{"formula": "ordered Fe3Sn0.5Si0.5", "sg": "P4/mmm, no. 123", "case": "+3.6% [110] uniaxial strain", "xc": "PBEsol", "cell parameter a [angstrom]": 4.028, "lattice parameter c [angstrom]": 5.878, "D_calc [g/cm^3]": 8.395, "average distance from each atom to its closest neighbor [angstrom]": 2.459, "minimum first-shell coordination distance d_min of Fe [angstrom]": 2.423, "longest Fe–neighbour distance in the first coordination sphere [angstrom]": 2.939}
{"formula": "CdSnMg2Se4", "sg": "C2/m, no. 12", "case": "biaxially strained by -1.5% in the (010) plane", "xc": "r2SCAN", "strain energy Es [meV per atom]": 4.010, "average in-plane normal stress (+ tensile, − compressive) [GPa]": -1.829}
{"formula": "Nb2TaBa4LiO12", "sg": "I4/mmm, no. 139", "xc": "MACE-MPA-0 (machine-learned potential)", "K0 [GPa]": 115}
{"formula": "HgTcF6", "sg": "C2/m", "xc": "r2SCAN+D3(BJ)", "cell parameter a [angstrom]": 5.515, "D_calc [g/cm^3]": 5.962, "average distance from each atom to its closest neighbor [angstrom]": 1.963, "conventional unit-cell parameter β [°]": 102.5, "minimum first-shell coordination distance d_min of F [angstrom]": 1.855, "longest F–neighbour distance in the first coordination sphere [angstrom]": 1.946}
{"formula": "Rb3SbF6", "sg": "R3, no. 146", "xc": "RS-DDH", "theoretical Eg^dir [eV]": 7.803}
{"formula": "YBrClI", "sg": "P-1, no. 2", "case": "-0.5% [010] uniaxial strain", "xc": "r2SCAN+D3(BJ)", "longest Cl–neighbour distance in the first coordination sphere [angstrom]": 3.461, "average Poisson strain [%]": 0.265}
{"formula": "PdPtCo2", "sg": "P4/mmm, no. 123", "case": "ferromagnetic configuration", "xc": "LDA (VWN)", "theoretical bandgap [eV]": 0.00}
{"formula": "Cr2HfN", "sg": "Cm, no. 8", "xc": "r2SCAN", "remark": "doubtful", "total magnetic moment per atom [μB per atom]": 0.59}
{"formula": "bcc Mo", "case": "-1.2% [001] uniaxial strain", "xc": "r2SCAN+rVV10", "volume per atom [Å^3/atom]": 15.5, "measured": "unstrained Mo (Im-3m): volume 15.59 Å³/atom (diffraction)"}
{"formula": "Al2Li2SiS6", "sg": "Cc, no. 9", "xc": "PBEsol", "volume per atom [Å^3/atom]": 20.1}
{"formula": "Nb3Co8Ni", "sg": "P3m1", "case": "at 12 GPa", "xc": "r2SCAN", "theoretical bandgap [eV]": 0.00}
{"formula": "ordered Cs0.25K0.75Cl2F", "sg": "I4/mmm, no. 139", "xc": "r2SCAN", "remark": "doubtful", "orientationally averaged effective hole mass (harmonic average) [m_0]": 2.310}
{"formula": "TlKCl4", "sg": "I4_1/a, no. 88", "xc": "evGW@r2SCAN", "theoretical bandgap [eV]": 6.08}
{"formula": "GePtO4", "sg": "I4_1md, no. 109", "xc": "LDA", "theoretical Eg^dir [eV]": 0.865}
{"formula": "ordered TiS0.5Se1.5", "sg": "Pmm2, no. 25", "xc": "LDA", "theoretical bandgap [eV]": 0.00}
{"formula": "MgCdHg2Te4", "sg": "P3m1", "xc": "HSE06", "theoretical bandgap [eV]": 0.76}
{"formula": "SbNO2F6", "sg": "Cmmm, no. 65", "case": "under an applied pressure of 2 GPa", "xc": "DD-r2SCANH", "E_onset (α = 10 μm⁻¹) [eV]": 10.07, "optical reflectance for 589 nm light [%]": 2.921, "n(589 nm)": 1.412, "imaginary part of the refractive index at 589 nm": 0.000, "n(193 nm)": 1.468, "imaginary part of the refractive index at 193 nm": 0.000}
{"formula": "Ru2P2SeS", "sg": "P-1", "case": "P-1 order with 57% unlike pairs", "xc": "PBEsol", "E − E(P-1 order, 36% unlike pairs) [meV per atom]": 4.699}
{"formula": "monoclinic TaBiBa2O6", "case": "biaxially strained by +3% in the (010) plane", "xc": "r2SCAN", "remark": "doubtful: two programs disagree under PBEsol", "strain energy Es [meV per atom]": 19.41}
{"formula": "MnCr5", "sg": "Cmmm", "xc": "PBEsol", "lowest ω_opt(Γ) (< 0 if imaginary) [1/cm]": 139.9}
{"formula": "C16H11N3", "sg": "P-1, no. 2", "case": "under an applied pressure of 3 GPa", "xc": "HSE06+D3", "theoretical bandgap [eV]": 2.29}
{"formula": "C2H2BClF3N", "sg": "P-1", "case": "at 1.5 GPa", "xc": "HSE06+D3(BJ)", "theoretical Eg^dir [eV]": 6.345}
{"formula": "MnSrSb", "sg": "P4/nmm, no. 129", "case": "under an applied pressure of 4.5 GPa", "xc": "r2SCAN", "volume per atom [Å^3/atom]": 25.3}
{"formula": "InAuNiPd", "sg": "Pmmm, no. 47", "xc": "HSE06", "remark": "doubtful: it includes the strain energy of another functional's geometry", "ΔHf [eV per atom]": -0.33}
{"formula": "Ga2AuRh4Fe", "sg": "P4/mmm, no. 123", "xc": "PET-OMat-S (machine-learned potential)", "remark": "without LO-TO splitting", "highest-frequency Γ mode without LO–TO splitting [1/cm]": 238}
{"formula": "C2N4O4S3", "sg": "C2/c, no. 15", "xc": "DD-r2SCANH", "theoretical Eg^dir [eV]": 4.109}
{"formula": "InAu2Ti3", "sg": "P4/mmm, no. 123", "case": "under an applied pressure of 8 GPa", "xc": "PBEsol+DMFT", "maximum PM-phase persistent d-shell moment [μB]": 0.391, "max. instantaneous d moment [μB]": 1.700, "mass enhancement factor": 1.384}
{"formula": "Co9ZnGa2", "sg": "P4/mmm", "xc": "PBEsol", "n(589 nm)": 2.428}
{"formula": "C10H4Cl2N4Se4", "sg": "P2_1/c, no. 14", "xc": "PET-OMat-S+D3(BJ) (machine-learned potential)", "remark": "doubtful: it relaxed to a cell whose proportions differ from the given one's by over 8%; without LO-TO splitting", "highest-frequency Γ mode without LO–TO splitting [1/cm]": 3117}
{"formula": "ZrAl2BaO6", "sg": "R-3, no. 148", "xc": "r2SCAN", "median energy of optical excitations [eV]": 10.50}
{"formula": "α-PbO", "sg": "P4/nmm, no. 129", "xc": "SevenNet-0 (machine-learned potential)", "remark": "doubtful: it includes the strain energy of another functional's geometry", "ΔHf [eV per atom]": -1.14, "measured": "formation enthalpy -219 kJ/mol (α, tetragonal)"}
{"formula": "Si5C3Ge2", "sg": "P3m1, no. 156", "xc": "PET-MAD-S 1.6 (machine-learned potential)", "K0 [GPa]": 133}